Calculated properties

HSE12 predicts that ordered WNbGe$_{0.5}$Si$_{3.5}$ in P4mm, no. 99 has a calculated band gap E$_{g}$ of 0.00 eV. WC predicts that Sc$_{3}$Ru$_{3}$BP$_{2}$ in P$\bar{6}$2m, no. 189 has a calculated band gap E$_{g}$ of 0.00 eV. r²SCAN+SOC gives strontium calcium zinc arsenide (SrCaZnAs$_{2}$) in Cmc2$_{1}$, no. 36 (-0.8% biaxial strain in the (100) plane) a calculated band gap E$_{g}$ of 0.97 eV. HSE06 predicts that lithium zirconium selenide (LiZrSe$_{2}$) in P$\bar{3}$m1, no. 164 has a calculated band gap E$_{g}$ of 0.00 eV. evGW0@PBEsol gives CaGeO$_{3}$ perovskite in Pnma, no. 62 a calculated band gap E$_{g}$ of 4.38 eV. B3PW91 predicts that orthorhombic ZnGeN2 in Pna21 has a calculated band gap E$_{g}$ of 3.56 eV. When it is measured, the band gap is 3.2 eV (powder, diffuse reflectance at room temperature). r²SCAN0 gives cadmium zinc selenide (Cd$_{2}$ZnSe$_{3}$) in I$\bar{4}$m2, no. 119 a calculated band gap E$_{g}$ of 2.60 eV. When Cd2ZnSe3 (alloy, P63mc) is measured, the band gap is 1.99 eV (295 K, photoluminescence). B3LYP gives GaAl2Sb3 in Cmc21 a calculated band gap E$_{g}$ of 1.57 eV. vdW-DF-C09 predicts that BaPtWO6 in P312 has a calculated band gap E$_{g}$ of 1.65 eV. r²SCANh gives Mg$_{3}$BN$_{3}$ in P4/mmm, no. 123 (at 12 GPa) a calculated band gap E$_{g}$ of 1.24 eV. HSE06 gives chalcopyrite CuAlS$_{2}$ a calculated band gap E$_{g}$ of 3.21 eV. Measurements on CuAlS2 (I-42d) find a band gap of 3.49 eV (chalcopyrite). evGW0@PBEsol gives potassium lithium fluoride (KLi$_{2}$F$_{3}$) in Immm, no. 71 (+1.6% biaxial strain in the (010) plane) a calculated band gap E$_{g}$ of 11.58 eV. HSE06 predicts that cadmium cobalt phosphide (CdCo$_{2}$P$_{2}$) in I4/mmm, no. 139 has a calculated band gap E$_{g}$ of 0.00 eV. r2SCAN predicts that KMgZnBO$_{3}$Br$_{2}$ in R3, no. 146 has a calculated band gap E$_{g}$ of 4.80 eV. HSE06 gives Al3PSb2 in P3m1 a calculated band gap E$_{g}$ of 0.68 eV. AK13 gives MgGeTeO$_{6}$ in P312, no. 149 a calculated band gap E$_{g}$ of 3.88 eV.